{"formula": "Sr₃Be₂P₂F₄", "sg": "I4/mmm", "xc": "r2SCAN meta-GGA", "magnetic moment [μB/atom]": 0.00}
{"formula": "Ba₅Ge₃", "sg": "I4/mcm", "xc": "r2SCAN, from the Fermi surface", "⟨ω_p⟩ [eV]": 1.32}
{"formula": "GaSe", "sg": "P-6m2", "xc": "r2SCAN+rVV10", "DOS effective mass of electrons m_de [m0]": 0.33, "electron effective mass in the lightest direction [m0]": 0.25, "m*_e along the heaviest axis [m0]": 0.33, "energy separation to the next conduction band at the CBM [eV]": 0.85, "m*_DOS,h [m0]": 0.72, "hole effective mass in the lightest direction [m0]": 0.15, "measured": "hole mass 1.1 m_e (epsilon (AB stacking), in the basal plane, 85 K, ARPES); GaSe (phase not stated): electron mass 0.17 m_e (in the basal plane, direct-gap conduction band minimum)"}
{"formula": "jeppeite (potassium hexatitanate)", "xc": "r2SCAN+rVV10", "magnetic moment [μB/atom]": 0.00}